First-principles data

At the GGA-PBE level, SnSiGe2S8 [C2] shows a m_e* of 0.50 m_e. At the r²SCAN level, a neutral Ca vacancy (V_Ca) in SrCa [P4/mmm] (32-atom cell) shows an average outward movement of the atoms coordinating the defect site of 0.016 Å and a greatest distance moved by any host atom of 0.103 Å. At the GGA-PBEsol level, neutral interstitial Ti (Ti_i) in TiP2S6 [Fdd2] (36-atom cell) (remark: doubtful: the moment doesn't fit the electron count, so bands are partly filled on this k-mesh) shows a computed width of the largest electronic gap close to E_F of 0.824 eV and a computed HOMO-LUMO gap of 0.000 eV. According to PBE+D3(BJ), a sheet of SnSSe [P3m1] (2 layers) has an ionisation energy of 5.99 eV. According to PET-OMAD-S (machine-learned potential), Sc-site Pb (Pb_Sc) in Sc2AlN3 [Immm] (1 in 10) has a substitutional energy of 7.47 eV. At the r²SCAN level, the (11-20) surface of SrCd2Sb2 [P-3m1] (4.7 Å film) (remark: doubtful: it includes the strain energy of another functional's geometry) shows a γ_surf of 0.49 J/m2. At the GGA-PBEsol level, the (110) surface of γ-CuI [F-43m] (14.8 Å film) shows an electron affinity of 3.13 eV. When CuI (F-43m) is measured, the electron affinity is 2.1 eV. At the HSE level, a sheet of Ti2N2ClBr [Pmm2] (3 layers) (remark: doubtful) shows an electron affinity of 5.30 eV. According to GGA-PBEsol, a neutral In vacancy (V_In) in TaInSe2 [P3m1] (36-atom cell) has an average outward movement of the atoms coordinating the defect site of -0.046 Å and a greatest distance moved by any host atom of 0.072 Å. According to GGA-PBEsol, Sc3In2GaN6 [C2/m] has an average nearest-neighbor distance around In (CN = 6) of 2.294 Å and an average nearest-neighbor distance around Ga (CN = 6) of 2.204 Å. According to HSE06@PBE, neutral interstitial Cd (Cd_i) in ZnCd3S4 [P-43m] (32-atom cell) has a computed width of the largest electronic gap close to E_F of 1.376 eV and a computed HOMO-LUMO gap of 1.376 eV. According to r²SCAN, the CaZn2Sb2 (11-20) surface [P-3m1] (8.8 Å film) (remark: doubtful: it includes the strain energy of another functional's geometry) has a γ_surf of 0.52 J/m2. At the DFT-LDA level, WMoSe4 [P-6m2] shows a computed width of the largest electronic gap close to E_F of 0.862 eV and a computed HOMO-LUMO gap of 0.862 eV. As measured, Mo0.5W0.5Se2 (monolayer, P63/mmc) has an optical gap of 1.57 eV (monolayer, 300 K, photoluminescence). According to GGA-PBEsol, Ni-site Pt (Pt_Ni) (8-fold site) in CaCu5-type lanthanum pentanickel (1 in 30) has a DOS near E_F (about ±0.4 eV) of 1.073 states/eV per atom, a spin polarisation of the electronic states near the Fermi level of -25.91 %, a total magnetic moment per cell of 7.357 Bohr magnetons and a largest atomic spin magnetic moment of 0.337 Bohr magnetons. At the rVV10 level, B substituting for Ge (site 2 of 3) in Ge3Bi2Te6 [Cm] (1 in 9) shows a cell parameter a of 7.463 Å, a lattice constant b of 4.307 Å, a c-axis lattice parameter of 22.16 Å, an average distance from the dopant site to its 3 nearest neighbors of 2.233 Å and a per-atom volume change ΔV/V_0 of -0.746 %. At the r²SCAN level, the FeSi-type osmium monosilicide (001) surface (7.2 Å film) shows a work function of 4.90 eV. At the GLLB-SC level, a 2D sheet of Sn4SSe2Te [Pm] (1 layer) shows a computed VBM–CBM gap of 1.10 eV. According to rev-vdW-DF2, Ge5Sn7 [Pmm2] (remark: doubtful) has a DOS near E_F (about ±0.4 eV) of 0.111 states/eV per atom. At the r²SCAN level, the cubic V4GaS8 (001) surface (9.6 Å film) (remark: doubtful) shows a work function of 5.27 eV. At the PBE+D2 level, a neutral Ga vacancy (V_Ga) in GaB3P4 [P-43m] (32-atom cell, from the pure elements) (remark: doubtful: it includes the strain energy of another functional's geometry) shows a ΔE_f of 3.11 eV. At the GGA-PBE level, the polar orthorhombic zirconium(IV) oxide (100) surface (5.3 Å film) (remark: doubtful: the cells may differ in a second way, such as a distortion that only some of them made, so their differences needn't come from the stated change) shows an electron affinity of 3.52 eV. Experimentally, ZrO2 (phase not stated) has an electron affinity of 2.5 eV. At the HSE level, a 2D sheet of Pb2SO shows an electron affinity of 2.73 eV. At the r²SCAN level, Pd substituting for Ag in Li2AgSn [F-43m] (1 in 8) shows a substitutional energy of -0.78 eV. At the GGA-PBE level, the baddeleyite-type TaNO (001) surface (5.1 Å film) shows a γ_surf of 1.37 J/m2.